First-principles data

SiGe in P-6m2, +1.6% biaxial strain in the (0001) plane by Tersoff (force field) -> mean atomic volume 21.8 A^3/atom
Cu4SbAs in P4mm by PET-MAD-S 1.6 (machine-learned potential) -> mean atomic volume 15.1 A^3/atom
Y3ScO6 in R3 by DFT-PBEsol -> mean atomic volume 13.5 A^3/atom
fcc Ag, at 5 GPa by DFT-PBE -> mean atomic volume 17.0 A^3/atom [measured: Ag (Fm-3m) at ambient pressure: volume 17.06 Å³/atom (diffraction)]
SiO2 in P6222, -1% biaxial strain in the (0001) plane by PBE+D3(BJ) -> mean atomic volume 13.6 A^3/atom [measured: unstrained SiO2 (P6222): volume 13.23 Å³/atom (diffraction)]
Cr2PSi in P-6m2 by DFT-PBE -> mean atomic volume 12.4 A^3/atom
SrMn2B2O7 in R32 by PBE+U -> mean atomic volume 16.0 A^3/atom
AgZn2InSe4 in Pm by DFT (LDA) -> mean atomic volume 24.0 A^3/atom